DFT results

Mn2SnMoO7 in Cm
functional: MACE-MPA-0 (machine-learned potential)
remark: doubtful: it relaxed to a cell whose proportions differ from the given one's by over 8%
bulk modulus: 85 GPa

Ir₂MoTa in P4/mmm
functional: MACE-MPA-0 (machine-learned potential)
bulk modulus: 307 GPa

In₂TeS in R3̄m
functional: DFT (PBE)
bulk modulus: 47 GPa

zincblende InSb in F4̄3m
functional: DFT (PBE)
bulk modulus: 38 GPa
experiment: bulk modulus = 46.6 GPa (293 K)

Al₄Cu₂Ni₃Ru in P3m1
functional: PET-OMat-S (machine-learned potential)
bulk modulus: 137 GPa

marcasite-type FeP₂
functional: DFT (PBE)
bulk modulus: 181 GPa

zincblende HfN
functional: SevenNet-0 (machine-learned potential)
bulk modulus: 183 GPa
experiment: HfN (Fm-3m): bulk modulus = 260 GPa

PbCd2SeTe2 in Imm2
functional: SevenNet-0 (machine-learned potential)
bulk modulus: 33 GPa

LuSi₂NbO₈ in I4̄m2
functional: MACE-MPA-0+D3(BJ) (machine-learned potential)
bulk modulus: 211 GPa

Ni₈PtFe₂Mn in Pmm2
functional: PET-OMat-S (machine-learned potential)
bulk modulus: 169 GPa

LiMgH2 in P4/mmm, at 10 GPa
functional: DFT (PBEsol)
bulk modulus: 68 GPa

Mo₂HfN₃ in P3̄m1
functional: MACE-MPA-0 (machine-learned potential)
bulk modulus: 306 GPa